Computed values

Calculations on CrMnB8 in C2/m with DFT-PBE yield a density of states within about 0.2 eV of the Fermi energy of 0.160 states/eV per atom, a spin polarisation in the vicinity of the Fermi level of 27.09 % and a maximum spin magnetic moment on a single atom of 0.622 μB. Calculations on Ni3Si in Pm-3m with CHGNet 0.3.0 (machine-learned potential) (remark: without LO-TO splitting) yield a highest phonon wavenumber at q = 0 (without LO–TO splitting) of 247 cm⁻¹. With DFT (LDA), we obtain for In5N2Sb3 in I-4m2 an enthalpy of formation of 0.11 eV/atom. With DFT-PBEsol, we obtain for HfTaTi2Si4 in Pmm2 (at 6 GPa) a density of states within about 0.2 eV of the Fermi energy of 0.566 states/eV per atom. With rigid-ion Morse (force field), we obtain for BaCaSn2O6 in P4/mmm a lowest zone-center optical phonon frequency (negative if imaginary) of -42.29 cm⁻¹. With rev-vdW-DF2, we obtain for SnReS2Te2 in P-6m2 a total magnetic moment per atom of 0.00 μ_B/atom. Calculations on CaPbSn2O6 in P4/mmm (at 20 GPa) with DFT-PBEsol yield a change in cell volume of -9.311 %. With DFT-PBEsol, we obtain for ordered FeS0.5Se0.5 in P21/m (-3% uniaxial strain along [100]) (remark: doubtful) a density of states within about 0.2 eV of the Fermi energy of 0.432 states/eV per atom and a spin polarisation in the vicinity of the Fermi level of 25.63 %. As measured, AlN (F-43m) has a smallest direct gap of 5.93 eV (film, spectroscopic ellipsometry). With PBE0, we obtain for 3C-AlN (-1% biaxial strain in the (111) plane) a calculated minimum vertical band gap of 6.151 eV. Calculations on Ta2Nb2CN3 in I4/mmm (at 10 GPa) with optB88-vdW yield a density of states within about 0.2 eV of the Fermi energy of 0.451 states/eV per atom. With DFT (LDA), we obtain for Ba2FeCoO6 in Fm-3m a total magnetic moment per atom of 0.60 μ_B/atom. With PBE+U, we obtain for LiFeS2O8 in C2/m (+1.5% biaxial strain in the (100) plane) a total magnetic moment per atom of 0.42 μ_B/atom.